First-principles data

crystal & symmetry & case & theory & remark & result & experiment \\
\hline
Ag6InSn & P4/mmm & -2% uniaxial strain along [001] & SevenNet-0 (machine-learned potential) & - & volume 19.3 Å³ per atom & - \\
Mo1 Si6 W2 & C222 & +2.4% (100) biaxial strain & DFT-PBEsol & - & energy relative to the unstrained cell 23.70 meV/atom; mean in-plane stress, positive in tension 11.35 GPa & - \\
B2 N1 P1 & P$\bar{4}$m2 & -2.4% (001) biaxial strain & GW (G0W0 from PBE) & - & calculated smallest direct gap 1.220 eV & - \\
SnSi7 & P-43m & -0.5% biaxial strain in the (001) plane & optB88-vdW & - & calculated band gap 0.41 eV & - \\
ordered Hf$_{0.5}$Ti$_{0.5}$S$_{2}$ & P$\bar{3}$m1 & uniaxial [0001] strain of +1.2% & HSE03 & - & calculated band gap 0.77 eV & - \\
MgSiPAs & R3m & +3% biaxial strain in the (0001) plane & PBE+D3(BJ) & doubtful & energy relative to the unstrained cell 9.471 meV/atom & - \\
L12 PtAu$_{3}$ & - & uniaxial [111] strain of +0.5% & MACE-MPA-0 (machine-learned potential) & - & energy relative to the unstrained cell 0.166 meV/atom; uniaxial stress, positive in tension 0.600 GPa & - \\
Fe2 O1 Ti4 & C2/m & +1.5% (001) biaxial strain & DFT-PBE & doubtful & lattice constant a 4.519 Å; lattice constant b 9.536 Å; lattice constant c 4.393 Å; density 5.610 g/cm³; mean distance to the nearest neighbour 2.016 Å; shortest distance from Fe to its first shell of neighbours 1.928 Å & - \\
ordered AlSe$_{0.5}$S$_{0.5}$ & P$\bar{6}$m2 & -1.6% (0001) biaxial strain & PET-OMat-S+D3(BJ) (machine-learned potential) & without LO-TO splitting & top optical phonon 485 cm⁻¹ & - \\
Co3Cu4Pt & P3m1 & +1.6% biaxial strain in the (0001) plane & EAM (force field) & - & energy relative to the unstrained cell 5.038 meV/atom; mean in-plane stress, positive in tension 4.102 GPa & - \\
Cd1 H2 O2 & P$\bar{3}$m1 & - & r2SCAN+rVV10 & - & bulk modulus 58 GPa & bulk modulus 37.6 GPa (powder, 300 K, X-ray diffraction in a diamond anvil cell) \\
Hf2SiGeO8 & Pmmm & - & DFT-PBEsol & - & energy of formation -2.79 eV per atom & - \\
Pt & Fm-3m & - & DFT-PBE & - & elastic constant C44 64.90 GPa & C44 76.5 GPa (single crystal, 300 K) \\
C1 N2 Ti2 V1 & P$\bar{3}$m1 & uniaxial [0001] strain of +1.6% & DFT-PBE & doubtful & density of states within about 0.2 eV of the Fermi level 0.492 states/eV per atom; energy relative to the unstrained cell 3.155 meV/atom; uniaxial stress, positive in tension 6.707 GPa & - \\
beta′-AgZn & Pm$\bar{3}$m & - & DFT-r2SCAN & - & bulk modulus 109 GPa & - \\
O2 Sc2 Se1 & I4/mmm & - & RPBE & - & energy of formation -2.73 eV per atom & - \\
Au1 Co1 Mg1 & Amm2 & - & DFT-PBE & - & lattice constant a 4.321 Å; lattice constant b 8.591 Å; lattice constant c 5.092 Å; density 9.844 g/cm³; mean distance to the nearest neighbour 2.604 Å; shortest distance from Mg to its first shell of neighbours 2.702 Å & - \\
Ti3NiSi4 & Pm & at 7.5 GPa & DFT-PBEsol & - & longest distance from Si to its first shell of neighbours 2.859 Å; change in volume -4.828 % & - \\
ordered FeSe$_{0.5}$Te$_{0.5}$ & Pmmn & - & DFT-PBEsol & - & volume 16.0 Å³ per atom & - \\
Cu2 Li1 Na1 Se2 & P4mm & uniaxial [001] strain of -3% & MACE-MPA-0 (machine-learned potential) & without LO-TO splitting & top optical phonon 205 cm⁻¹ & - \\
Al4 As1 P2 Sb1 & Pmm2 & under 6 GPa pressure & GLLB-SC & - & mean electron mass 0.27 electron masses & - \\
O6 Se2 Si1 & P2$_{1}$/c & - & DFT (LDA) & - & hole mass (harmonic mean over directions) 2.708 m_e & - \\
Pb1 Se1 Sn1 Te1 & P4/mmm & -3% (001) biaxial strain, out-of-plane dimension fixed & revTPSS & - & energy relative to the unstrained cell 25.41 meV/atom; mean in-plane stress, positive in tension -4.833 GPa & - \\
Al1 Ga2 In1 O6 & Cm & - & DFT-PBE & - & volume 11.6 Å³ per atom & - \\
ε-ZrH2 & I4/mmm & - & DFT-r2SCAN & - & density of states within about 0.2 eV of the Fermi level 0.195 states/eV per atom; mean Fermi velocity 4.712 10⁵ m/s & - \\
As2 In4 P1 Sb1 & Amm2 & - & PET-OMat-S (machine-learned potential) & - & volume 30.5 Å³ per atom & - \\
cotunnite (PbCl2) & Pnma & +1.5% biaxial strain in the (010) plane & DFT-r2SCAN & doubtful & mean electron mass 0.90 electron masses & - \\
B2 AlRu & Pm-3m & - & DFT-PBE & - & density of states within about 0.2 eV of the Fermi level 0.814 states/eV per atom; mean Fermi velocity 5.438 10⁵ m/s & - \\
Li1 Nb1 S3 & R3c & - & HSE06@PBE & - & calculated smallest direct gap 1.889 eV & - \\
Cu5 Gd1 & P6/mmm & -1% (0001) biaxial strain & DFT-PBEsol & - & strain normal to the (0001) plane 0.923 % & - \\
Mg1 O4 Sn1 Zn1 & Imma & under 6 GPa pressure & DFT-PBEsol & - & volume 11.3 Å³ per atom & - \\
C2 Ge1 Mn6 Zn1 & P4/mmm & - & DFT (LDA) & - & elastic constant C12 115.4 GPa; elastic constant C13 117.1 GPa; elastic constant C33 500.6 GPa; elastic constant C44 90.96 GPa & - \\